Simulation summary

formula  space group  theory  remark  calculated band gap [eV]  measured
Sr6CdZr(BO3)6  No. 148  HSE06  -  5.80  -
stannite Cu2ZnSiTe4  -  an optimally tuned hybrid with spin-orbit coupling  -  0.96  band gap 1.47 eV (tetragonal)
Cs5BiO  No. 71  HSE06  -  0.67  -
Dy3CS2  No. 12  r2SCAN  4f levels left out  0.00  -
Cu3AsS4  I-42m  r²SCANh  -  0.80  band gap 1.2 eV
Cd4BeTe5  I-4  TASK  -  2.40  -
Cs2TeO4  Pnma  DD-r²SCANH with spin-orbit coupling  -  7.20  -
MoSi2-type Ti2Zn  -  rev-vdW-DF2  -  0.00  -
Al2MoO6  No. 136  HSE06  -  2.34  -
BaAg4Te3  P4/mmm  HSE06  -  0.84  -
Lu2(CN2)3 (lutetium carbodiimide)  No. 167  DD-RSH-CAM with spin-orbit coupling  -  6.87  -
Ag2MgGeS4  No. 82  HSE06  -  2.45  -
BaZrN2  No. 129  G0W0 with spin-orbit coupling  -  2.16  band gap 1.97 eV (polycrystal, optical absorption edge)
Pt2SeS  No. 115  HSE06  -  1.37  -
Sr2MnS3  No. 62  HSE06  -  2.99  -
Sr2MnAs2  No. 72  HSE06  -  1.77  -